PET-OMat-S (machine-learned potential) run on ZnTa2O6 [C2] finished: volume = 12.9 Å³ per atom [experiment: ZnTa2O6 (Pbcn): volume 11.32 Å³/atom (diffraction)]
DFT-PBEsol run on CoCuInBi(010) [Pmc21], film 16.4 angstroms in thickness finished: work function = 4.31 eV
DFT-r2SCAN run on RhIr3 [Fmmm] finished: density of states within about 0.4 eV of the Fermi level = 0.993 states/eV per atom, shear modulus (Hill average) = 225.4 GPa, Young's modulus (Hill average) = 558.4 GPa, Poisson's ratio (Hill average) = 0.239, longitudinal speed of sound in a polycrystal = 5.722 km/s, transverse speed of sound in a polycrystal = 3.352 km/s
DFT-r2SCAN run on Ca2Pd3Zn [R-3m], Y substituting for Ca, 1 in 8 finished: density of states within about 0.4 eV of the Fermi level = 0.359 states/eV per atom
DFT (LDA) run on In3AsS3(010) [Cm], film 8.1 angstroms in thickness finished: ionization potential = 6.08 eV
DFT-r2SCAN run on Al3N2As [P3m1] finished: density of states within about 0.4 eV of the Fermi level = 0.087 states/eV per atom
DFT-PBEsol run on LiFeO3 [P1], Co replacing Fe (site 2 of 2), sublattice concentration 1/6 (remark: not the ground state) finished: substitution energy = 1.48 eV
SevenNet-l3i5 (machine-learned potential) run on SrCaNiZn [R3m], neutral Ca-on-Zn antisite, 28-atom cell, from the pure elements finished: defect formation energy = 1.37 eV
DFT-PBEsol run on PdAu2Sn6, (100) film, about 10 Å thick (on the ordered crystal's own axes), with In for the outermost Sn finished: work function = 4.27 eV
DFT-PBEsol run on CuGa5 [I4/mcm], neutral native Cu interstitial, 24-site supercell, μ_Cu at the Cu-rich limit finished: defect formation energy = 0.51 eV
PET-OMat-S (machine-learned potential) run on Mn2Fe3Ge3 [R-3m] finished: energy of formation = -0.05 eV per atom
HISS run on Ta5Nb2Ni6, (10-11) slab, thickness ≈ 8 Å, indices referred to the ordered cell, Mo substituted for the outermost Nb finished: theoretical band gap = 0.00 eV
DFT-r2SCAN run on Al2BP2As [P3m1], neutral B vacancy, 54 atoms per supercell, pure elements as reference finished: defect formation energy = 1.94 eV
DFT-r2SCAN run on cubic perovskite SrFeO3, Co replacing Fe, sublattice concentration 1/8 (remark: doubtful: the run may have ended in a false, metastable or unconverged electronic or spin state) finished: mean distance from the doped site to its 6 nearest neighbours = 1.925 Å
DFT-r2SCAN run on PtPb3Bi [P42/mnm], Sn replacing Bi, sublattice concentration 1/8 finished: lattice constant a = 11.52 Å, lattice constant c = 4.153 Å, mean distance from the doped site to its 2 nearest neighbours = 2.742 Å, change in volume per atom = -0.629 %
DFT-r2SCAN run on CaYZn4(100) [Immm], film 6.6 angstroms in thickness finished: surface energy = 1.24 J/m²